HfTi<sub>5</sub>Si<sub>6</sub> (Pmmm)
functional: WC
density of states within about 0.4 eV of the Fermi level: 0.600 states/eV per atom

HfZrN<sub>2</sub> (R-3m), -1.5% (0001) biaxial strain
functional: PW91
density of states within about 0.2 eV of the Fermi level: 0.305 states/eV per atom
mean Fermi velocity: 8.306 10⁵ m/s
energy relative to the unstrained cell: 8.088 meV/atom
mean in-plane stress, positive in tension: -7.335 GPa

α-Al<sub>2</sub>O<sub>3</sub> (R-3c), -3.6% (0001) biaxial strain, out-of-plane dimension fixed
functional: GLLB-SC
theoretical band gap: 10.4 eV
measured: unstrained Al2O3 (α (sapphire), R-3c): band gap 8.8 eV

Pb<sub>2</sub>BiTaO<sub>6</sub> (Fm-3m)
functional: MACE-MPA-0 (machine-learned potential)
volume: 16 Å³ per atom

zinc-blende CdTe (F-43m)
functional: AM05
hole mass (harmonic mean over directions): 0.145 m_e
measured: hole mass 0.72 m_e

GeSi2N4 (Pm), -2.4% biaxial strain in the (100) plane
functional: GFN1-xTB (tight binding)
volume: 11 Å³ per atom

Ni<sub>4</sub>SiGe<sub>3</sub> (Pm)
functional: r2SCAN meta-GGA
density of states within about 0.2 eV of the Fermi level: 0.279 states/eV per atom

Cr<sub>2</sub>MoO<sub>9</sub> (P4/mmm), at p = 10 GPa
functional: DFT (PBEsol)
change in volume: -4.208 %

SiC (P-6m2)
functional: DFT (PBEsol)
remark: doubtful: it includes the strain energy of another functional's geometry
energy relative to the R3m structure: 1239 meV/atom

K2NaCl3 (P-3m1), -1.5% biaxial strain in the (0001) plane
functional: DFT (PBE)
volume: 28 Å³ per atom

ZrC (Fm-3m), on the lattice of TaC
functional: DFT (PBE)
remark: without LO-TO splitting
highest zone-center phonon frequency: 566 cm⁻¹

Nb4CP3 (Pmmm), at 10 GPa
functional: DFT (PBEsol)
volume: 14 Å³ per atom

BiScTe3, sheet
functional: HSE03
remark: doubtful
electron affinity: 3.4 eV

IrCoAl<sub>2</sub> (P4/mmm)
functional: DFT (PBE)
formation energy: -0.8 eV per atom

Be12Ta (I4/mmm), +1.5% biaxial strain in the (100) plane
functional: DFT (PBEsol)
volume: 9 Å³ per atom

Ru<sub>2</sub>CoNi (Fm-3m), at p = 6 GPa
functional: DFT (PBEsol)
net magnetic moment: 0.5 μB per atom

WPt<sub>3</sub> (I4/mmm)
functional: revTPSS
density of states within about 0.2 eV of the Fermi level: 0.712 states/eV per atom
mean Fermi velocity: 4.120 10⁵ m/s

Ni<sub>2</sub>Ge (P6<sub>3</sub>/mmc), at p = 15 GPa
functional: DFT (PBEsol)
volume: 11 Å³ per atom

FeB-type MnB, at p = 1.5 GPa
functional: DFT (PBEsol)
volume: 8 Å³ per atom
measured: MnB (Pnma) at ambient pressure: volume 8.58 Å³/atom (diffraction)

Nb<sub>5</sub>CN<sub>4</sub> (R-3m), at p = 5 GPa
functional: DFT (PBEsol)
volume: 10 Å³ per atom

InAl3O6 (R3), -1% biaxial strain in the (0001) plane
functional: DFT (PBEsol)
lattice constant a: 4.915 Å
lattice constant c: 13.41 Å
density: 5.182 g/cm³
mean distance to the nearest neighbour: 1.888 Å
shortest distance from In to its first shell of neighbours: 2.056 Å
longest distance from In to its first shell of neighbours: 2.273 Å

NaLi<sub>7</sub>O<sub>4</sub> (Cm), -0.5% (010) biaxial strain
functional: SevenNet-l3i5+D3(BJ) (machine-learned potential)
energy relative to the unstrained cell: 0.203 meV/atom
mean in-plane stress, positive in tension: -0.765 GPa

AgLaNCl (R3m), +2% (0001) biaxial strain
functional: SevenNet-l3i5 (machine-learned potential)
volume: 21 Å³ per atom

RuRhCo<sub>8</sub> (P3m1), +1% uniaxial deformation along [11-20]
functional: DFT (PBE)
volume: 12 Å³ per atom

In<sub>2</sub>CO (P4/mmm), -1% (001) biaxial strain
functional: MACE-MPA-0 (machine-learned potential)
energy relative to the unstrained cell: 1.681 meV/atom
mean in-plane stress, positive in tension: -2.038 GPa

HfTiSi<sub>4</sub> (F222), +2% uniaxial deformation along [001]
functional: MACE-MPA-0 (machine-learned potential)
energy relative to the unstrained cell: 5.836 meV/atom
uniaxial stress, positive in tension: 6.063 GPa

alpha-NiS (P63/mmc), -1% uniaxial strain along [1-100]
functional: DFT (PBEsol)
remark: doubtful
mean Fermi velocity: 3.514 10⁵ m/s

TaVRu2 (P4/mmm)
functional: DFT (PBE)
density of states within about 0.2 eV of the Fermi level: 1.013 states/eV per atom
mean Fermi velocity: 3.348 10⁵ m/s

TiFeCl<sub>6</sub> (R3)
functional: DFT-LDA
net magnetic moment: 0.5 μB per atom

Mo<sub>3</sub>Si<sub>5</sub>C<sub>8</sub> (P3m1), +2% (10-10) biaxial strain
functional: r2SCAN meta-GGA
volume: 12 Å³ per atom

ZrTiH<sub>4</sub> (C2/m)
functional: MACE-MPA-0 (machine-learned potential)
remark: doubtful
bulk modulus: 143 GPa

In<sub>2</sub>Ga<sub>6</sub>Se<sub>5</sub>S<sub>3</sub> (P3m1)
functional: PBE+D3(BJ)
volume: 24 Å³ per atom